DFT results

formula & space group & case & observed & functional & atomic volume [Å³/atom] \\
\hline
potassium cadmium beryllium telluride K12Cd5BeTe11 & P1, no. 1 & - & - & r²SCAN+rVV10 & 37 \\
intermetallic ScCu3Al2 & Cmmm, no. 65 & - & - & r²SCAN & 15 \\
Mg15AlTe8Se8 & R3m, no. 160 & - & - & HSEsol & 29 \\
rubidium yttrium tin selenide Rb3Y18Sn4Se17 & C2/m, no. 12 & - & - & r²SCAN & 27 \\
K8Ba3CdIr4O16 & C2, no. 5 & - & - & r²SCANh & 18 \\
yttrium tetraboride & P4/mbm, no. 127 & - & volume = 10.16 Å³/atom (diffraction) & r²SCAN & 10 \\
Nb4C2SeCl2 & R3m, no. 160 & - & - & optB86b-vdW & 16 \\
Ba2Pt(OH)2S2 & C2/m & - & - & r²SCAN & 19 \\
rhodium monotelluride & P21/c, no. 14 & no spin & RhTe (P63/mmc): volume = 19.51 Å³/atom (diffraction) & r²SCAN+rVV10 & 20 \\
caesium chromate & Pnma, no. 62 & - & volume = 20.71 Å³/atom (diffraction) & r²SCAN & 21 \\
Ti2Nb4N3Cl5F & Cm, no. 8 & - & - & r²SCAN+D4 & 16 \\
Ca2PtHfSi2O10 & P-1, no. 2 & - & - & r²SCAN & 12 \\
Pt4BeGe2Si & P21, no. 4 & - & - & PBEsol & 15 \\
intermetallic Fe4Ni5Al10 & I4/m, no. 87 & - & - & r²SCAN & 12 \\
La2AgCuO2Se2 & Pccm, no. 49 & - & - & HSE06 & 19 \\
uranium zirconium carbide U3Zr2C5 & C2/m, no. 12 & - & - & r²SCAN & 15 \\
hafnium tantalum boride HfTa2B2 & P42/mnm, no. 136 & - & - & r²SCAN & 13 \\
intermetallic Pt2ZnAl & I4/mmm, no. 139 & - & - & r²SCAN & 14 \\
weberite-type La3TaO7 & Cmcm & - & - & r²SCANh & 15 \\
barium zinc tin oxide Ba6ZnSnO2 & Pmma, no. 51 & - & - & r²SCAN & 33 \\
calcium zinc beryllium oxide Ca15Zn4BeO20 & P1, no. 1 & - & - & r²SCANh & 13 \\
Ca8Gd15AuO32 & R-3m & - & - & HSE06 & 16 \\
potassium hafnium niobium nitride KHf4Nb2N9 & C2/m, no. 12 & - & - & revTPSS & 16 \\
BiSc(BO3)2 & R-3, no. 148 & - & - & r²SCANh & 11 \\